formula & symmetry & system & lab value & functional & remark & result \\
\hline
Se (selenium) & C2/m, monoclinic & - & - & PBE & doubtful & density of states within about 0.2 eV of the Fermi energy 0.184 states/eV per atom \\
GeMg2O6Zr & R3, rhombohedral & - & - & rigid-ion Morse (force field) & - & incompressibility 163 GPa \\
RbSnBr3 (rubidium tin bromide) & Pm-3m, cubic & under biaxial strain of +1% in the (111) plane & - & r²SCAN & without LO-TO splitting & highest-frequency Γ mode without LO–TO splitting 47 cm^-1 \\
intermetallic Fe5Co4Mn & P4/mmm, tetragonal & - & - & PBEsol & - & net magnetization 2.08 μB/atom \\
strontium calcium zirconium oxide (SrCaZr2O6) & P4/mmm, tetragonal & - & - & rigid-ion Morse (force field) & - & mean atomic volume 14.2 Å³ per atom \\
BiSbSeTe2 & R3m & - & - & PBE+D3 & - & lowest zone-center optical phonon frequency (negative if imaginary) 43.75 cm^-1 \\
N8Si3Zr3 & R3, rhombohedral & - & - & MACE-MPA-0 (machine-learned potential) & - & elastic constant C44 57.09 GPa; polycrystalline Poisson's ratio ν (Hill average) 0.282; polycrystalline P-wave velocity 6.788 km/s; v_t (polycrystal) 3.742 km/s; Debye temperature from elastic wave velocities 543.5 K \\
Al2AsB2N3 & P-6m2, hexagonal & - & - & MACE-MPA-0 (machine-learned potential) & doubtful: it includes the strain energy of another functional's geometry & heat of formation -0.07 eV per atom \\
Mg5S4Se & I-4m2, tetragonal & - & - & PBEsol & - & mean atomic volume 23.2 Å³ per atom \\
intermetallic Gd2Pd2In & P4/mbm, tetragonal & - & - & PBE+U & - & net magnetization 0.00 μB/atom \\
yttrium gallium nitride (Y3GaN4) & P3m1, trigonal & at 4 GPa & - & PBE & - & lowest zone-center optical phonon frequency (negative if imaginary) 96.27 cm^-1 \\
magnesium hafnium osmium carbide (MgHfOs2C4) & P4mm, tetragonal & - & - & r²SCAN & doubtful: it includes the strain energy of another functional's geometry & heat of formation 0.33 eV per atom \\
potassium silver telluride (K5AgTe3) & P-62m, hexagonal & - & - & r2SCAN+rVV10 & - & mean atomic volume 42.4 Å³ per atom \\
Au4MnO4 & I-42m & - & - & PBE+rVV10L & - & density of states within about 0.2 eV of the Fermi energy 0.410 states/eV per atom; electron spin polarization in an energy window around E_F 59.88 %; maximum spin magnetic moment on a single atom 0.632 μB \\
WTe2 (tungsten ditelluride) & - & isolated sheet, under an in-plane biaxial strain of -0.5% & - & optB86b-vdW & - & CBM depth below vacuum 3.65 eV \\
TaO2 (tantalum dioxide) & I41/amd, tetragonal & at 6 GPa & - & PBEsol & - & density of states within about 0.2 eV of the Fermi energy 0.211 states/eV per atom; enthalpy relative to the rutile phase -1.540 meV/atom \\
zirconium niobium titanium oxide (ZrNbTi2O8) & C222, orthorhombic & - & - & LAK & - & maximum spin magnetic moment on a single atom 0.329 μB \\
InGaPAs & P3m1 & -1.6% biaxial strain in the (0001) plane & - & MACE-MPA-0 (machine-learned potential) & - & lowest zone-center optical phonon frequency (negative if imaginary) 58.40 cm^-1 \\
Ga2S2Te & I4/mmm, tetragonal & fixed In2S2Te cell & - & PBEsol & - & density of states within about 0.2 eV of the Fermi energy 0.826 states/eV per atom \\
HfWSe4 & - & sheet & - & PBE & - & workfunction 4.80 eV \\
TlBi & R-3m & - & - & PET-OMAD-S (machine-learned potential) & - & mean atomic volume 29.9 Å³ per atom \\
intermetallic Ti4CrFe2Ni & R3m, rhombohedral & - & - & r²SCAN & doubtful: it includes the strain energy of another functional's geometry & heat of formation -0.16 eV per atom \\
zirconium tantalum carbide (ZrTa7C8) & I4/mmm, tetragonal & - & - & MACE-MPA-0 (machine-learned potential) & - & lowest zone-center optical phonon frequency (negative if imaginary) 105.6 cm^-1 \\
AuCu3-type Pd3Sc & - & fixed LuPd3 cell & - & r²SCAN & - & density of states within about 0.2 eV of the Fermi energy 0.567 states/eV per atom; avg. Fermi velocity v_F 4.142 10⁵ m/s; G_Hill 53.21 GPa; VRH Young's modulus 139.0 GPa; elastic constant C11 166.9 GPa; elastic constant C12 95.61 GPa \\
intermetallic CoPtNi2 & P2/m, monoclinic & - & - & WC & - & net magnetization 0.86 μB/atom \\
YNbO4 (yttrium niobate) & P-4m2, tetragonal & - & - & PBE & - & hole conductivity effective mass (directional harmonic mean) 1.524 m0 \\
PbFCl-type CaClF & - & - & - & AM05 & without LO-TO splitting & highest-frequency Γ mode without LO–TO splitting 337 cm^-1 \\
iron aluminum oxide (Fe3AlO6) & R3, rhombohedral & under uniaxial strain of +1.6% in the [0001] direction, other dimensions fixed & - & rigid-ion Morse (force field) & - & elastic strain energy 2.734 meV/atom; longitudinal stress in uniaxial tension (+) or compression (−) 5.902 GPa \\
Hf2Se8SiZr & Amm2, orthorhombic & at 1 GPa & - & PBE+D3(BJ) & - & longest Hf–X distance (X = first-shell neighbor) 2.764 Å; relative volume change -3.115 % \\
fluorite-type purple plague & - & ε_[111] = -0.5%, uniaxial & unstrained AuAl2 (Fm-3m): volume = 18.00 Å³/atom (diffraction) & PBEsol & - & mean atomic volume 18.0 Å³ per atom \\
TiCuAs & P63/mmc & - & - & PBEsol & - & density of states within about 0.2 eV of the Fermi energy 0.457 states/eV per atom \\
zinc-blende cadmium sulfide & - & - & CdS (phase not stated): electron mass = 0.2 m_e (isotropic) & LDA & - & conduction-band effective mass 0.10 m0 \\